[r²SCAN] trigonal NaRbTeCl6 [P312, no. 149], -3.6% uniaxial strain along [1-100]: volume = 33.3 Å^3/atom
[AFQMC] InBr [Fm-3m]: volume = 36.8 Å^3/atom [experiment: InBr (Cmcm): volume 32.67 Å³/atom (diffraction)]
[MACE-MPA-0 (machine-learned potential)] trigonal Sr2SeH2 [P-3m1, no. 164]: bulk modulus B = 43 GPa
[GGA-PBEsol] MgSn2 [C2/m], on the lattice of InSn2: average DOS within approximately ±0.2 eV of the Fermi level = 0.553 states/eV per atom, mean Fermi speed = 9.588 10⁵ m/s, free-carrier plasma energy averaged over all directions = 8.861 eV, ⟨ρλ⟩ (orientational average) = 7.974 10⁻¹⁶ Ω m²
[PET-OMAD-S (machine-learned potential)] tetragonal GaIn2Zr [P4/mmm, no. 123] (remark: without LO-TO splitting): maximum zone-center phonon frequency (no LO-TO splitting) = 197 cm⁻¹
[rVV10] monoclinic Sb2SSe2 [C2/m, no. 12]: bulk modulus B = 28 GPa
[BEEF-vdW] In5GaAsPSb4 [Cm], +1% uniaxial strain along [100]: computed band gap Eg = 0.00 eV
[MACE-MPA-0 (machine-learned potential)] orthorhombic Pb4SrSe5 [Immm, no. 71]: bulk modulus B = 44 GPa
[r2SCAN+SOC] rhombohedral SnPb3MgS5 [R3m, no. 160], -3.6% uniaxial strain along [0001], other dimensions held (remark: doubtful: the gap is so narrow that the bands may be crossed or inverted): computed band gap Eg = 0.10 eV
[MACE-MPA-0 (machine-learned potential)] tetragonal AlIr2VY [I-4m2, no. 119]: volume = 18.0 Å^3/atom
[r²SCAN] orthorhombic VTi2Si3 [Amm2, no. 38], at 4 GPa: computed band gap Eg = 0.00 eV
[HSE] triclinic AlZnAgSe3 [P1, no. 1]: computed band gap Eg = 1.63 eV